Compound  Symmetry  System  measured  Theory  Remark  Maximum local spin moment [μB]
Sr2LaRuO6  R-3  Ca substituting for La, 1 in 4  -  DFT (PBE)  not the ground state  1.735
monoclinic MnZn2Te3  Cm, monoclinic  -  -  DFT (PBE)  -  4.150
HfZr2TiO8  P2  As substituting for O (site 4 of 4), 4.17% As  -  DFT (PBEsol)  -  0.323
trigonal NaCrS2  P-3m1, trigonal  -  NaCrS2 (O3-type layered, rhombohedral, R-3m): ordered moment = 3 μB (for Cr, quoted experimental value)  DFT-LDA  -  2.828
Y3SiF5  P-62m  neutral Y vacancy, 27-atom cell  -  DFT (r2SCAN)  -  0.100
monoclinic HCrO2  Pm, monoclinic  -  -  DFT (PBEsol)  -  2.701
beta-Ge3N4  P63/m, hexagonal  V_Ge⁰, 28-atom cell  -  DFT-LDA  doubtful  0.689
rhombohedral Sc2PbSnO6  R3, rhombohedral  Ti_Sc (site 1 of 2), 1 in 6  -  DFT (PBEsol)  doubtful  0.331
corundum V2O3 (0001)  -  9.5 Å film  -  DFT (PBEsol)  doubtful  1.713
VSe2  -  sheet, under +1.5% of biaxial strain in its plane  -  hybrid DFT (HSE06)  not the ground state  1.330